Computed values

r2SCAN+rVV10 run on CuC10N3H9Cl2 (C2) finished: volume = 11 Å³ per atom [experimental value: volume 11.39 Å³/atom (293 K, diffraction)]